Computed values

Crystal; Space group; System; Theory; Result; expt.
trigonal Ni5Pd; No. 164; -; MACE-MPA-0 (machine-learned potential); B_0 192 GPa; -
Heusler TiCo2Sn; -; 3 GPa; GGA-PBE; "cell length a 6.052 Å; mass density 8.523 g/cm³; mean nearest-neighbour (NN) spacing 2.621 Å; shortest bond length from Ti to its first coordination sphere 2.621 Å; distance from titanium to the furthest atom in its first coordination sphere 2.621 Å; relative volume variation -1.730 %"; "TiCo2Sn (AlCu2Mn type, Fm-3m) at ambient pressure: density 8.49 g/cm³ (X-ray density); TiCo2Sn (Fm-3m) at ambient pressure: a = 6.077 Å"
VS2; -; isolated sheet; LDA; "density of states within about 0.2 eV of the Fermi energy 0.950 states/eV per atom; max. atomic spin moment m_s 0.008 μB"; -
trigonal AlAsO4; No. 154; -; PBE+D3(BJ); CBM effective mass 0.53 m_e; -